Calculated properties

CaGaGeH (P3m1, #156) was studied in PBE, where its volume equals 18 Å³ per atom. When it is measured, the volume is 17.90 Å³/atom (diffraction). Within PBE, LiSrBi (P63/mmc) is found to have a formation energy of -0.8 eV per atom. KBiHfS4 (Pmm2) was studied in r2SCAN, where its volume equals 29 Å³ per atom. Within r2SCAN+U, Cr2OCl2 (C2/m, #12) is found to have a net magnetic moment of 0.0 μB per atom.